| compound | symmetry | case | theory | remark | result | lab value |
|---|---|---|---|---|---|---|
| CaCd2ZnSe4 | R3m, #160 | external pressure of 1 GPa | MS0 | - | cell volume per atom 28 A^3/atom | - |
| ZnSiN2 | R-3m, #166 | [0001] axis strained uniaxially by +2.4% | GGA-PBEsol | doubtful | c-axis lattice thermal conductivity at 300 K 3.192 W/mK | - |
| β-MoGe2 | I4/mmm, #139 | [001] axis strained uniaxially by +1.6% | WC | - | D(E) averaged from about 0.2 eV below to about 0.2 eV above E_F 0.276 states/eV per atom; mean carrier speed at the Fermi energy 3.875 10⁵ m/s | - |
| Cd3Zn3Se5Te | P3m1, #156 | - | PBEsol+D3 | - | heat of formation -0.5 eV atom⁻¹ | - |
| Mg2ZnO3 | Cmc21, #36 | - | r²SCAN | - | mixing energy relative to ZnO and MgO in the P63mc structure -4.992 meV per atom | - |
| Ga2SiS | I-42d, #122 | [100] axis strained uniaxially by -1% | r²SCAN | without LO-TO splitting | highest phonon wavenumber at q = 0 (without LO–TO splitting) 414 cm-1 | - |
| HfNbC | R3m, #160 | - | GGA-PBEsol | - | K_0 183 GPa | - |
| Ba2MgInZn2Ga4 | C222, #21 | ε_biax = -1% in the (001) plane | r²SCAN | - | strain energy per atom 1.535 meV per atom; mean in-plane stress (negative in compression) -1.054 GPa | - |
| LiBSiO4 | I-4, #82 | - | optPBE-vdW | - | cell volume per atom 10 A^3/atom | volume = 9.29 Å³/atom (diffraction) |
| YScIn2N4 | C2/m, #12 | - | GGA-PBEsol | - | heat of formation -0.9 eV atom⁻¹ | - |
| Ba2BiTaO6 | C2/m | +2% uniaxial strain along [001] | BEEF-vdW | - | strain energy per atom 3.013 meV per atom; uniaxial stress (tension positive) 3.105 GPa | - |
| Li2Ga | Cmcm | - | GGA-PBEsol | doubtful | unit cell dimension a 4.478 Å; unit-cell parameter b 9.317 Å; unit-cell parameter c 4.303 Å; nearest-neighbor distance averaged over all atoms 2.627 Å | a = 4.562, b = 9.542, c = 4.364 Å (X-ray diffraction, on the paper's own axes) |